Calculated properties

With HISS, we obtain for a (100) film of FeCo₂Pt (about 7 Å thick, with copper in place of the outermost iron) a theoretical E_gap of 0.0 eV. With HISS, we obtain for HfTi₃C₂N₂ (110) (P4mm) (10.9-Å-thick slab) a theoretical E_gap of 0.0 eV. With HSE06, we obtain for Sr₂Au₂Bi (110) (Cmmm) (9.0-Å-thick slab) a theoretical E_gap of 0.0 eV. With HSE06, we obtain for FrRb₂Br₃ (10-10) (P-3m1) (4.3-Å-thick slab) a theoretical E_gap of 4.2 eV. Calculations on CaCuPtGe₂ (I-4m2) with r2SCAN yield a theoretical E_gap of 0.0 eV. With HISS, we obtain for GaO (010) (Immm) (9.9-Å-thick slab) a theoretical E_gap of 3.8 eV. Calculations on the (100) surface of TaNbSn (I4mm) (3.5 Å film) with PBEsol+DMFT yield a theoretical E_gap of 0.0 eV. With HSE06, we obtain for ZrPt₅Zn₄ (110) (P4/mmm) (6.1-Å-thick slab) a theoretical E_gap of 0.0 eV. Calculations on SrFe₂NAs (100) (Cmcm) (3.9-Å-thick slab) with HSE06 yield a theoretical E_gap of 0.0 eV. With r2SCAN, we obtain for V₂Co₂Zn (P4/mbm) a theoretical E_gap of 0.0 eV. With MGGAC, we obtain for SrRu₂O₆ (P-31m) a theoretical E_gap of 0.0 eV. When it is measured, the band gap is 0.4 eV (single crystal, 10 K, Ru L3 RIXS). Calculations on Ag₂Al (110) (P4/nmm) (8.1-Å-thick slab) with r2SCAN+rVV10 yield a theoretical E_gap of 0.0 eV. With rev-vdW-DF2, we obtain for the (110) surface of Pt2Pd2Sn (C2/m) (10.2 Å film) a theoretical E_gap of 0.0 eV. With PBEsol, we obtain for PbO (P212121) a theoretical E_gap of 1.7 eV. When PbO (phase not stated) is measured, the band gap is 2.8 eV. Calculations on NiSn₄ (100) (P4/nbm) (12.5-Å-thick slab) with HSE03 yield a theoretical E_gap of 0.0 eV. Calculations on the (110) surface of Ag9Cu (P4/mmm) (4.1 Å film) with LDA yield a theoretical E_gap of 0.0 eV.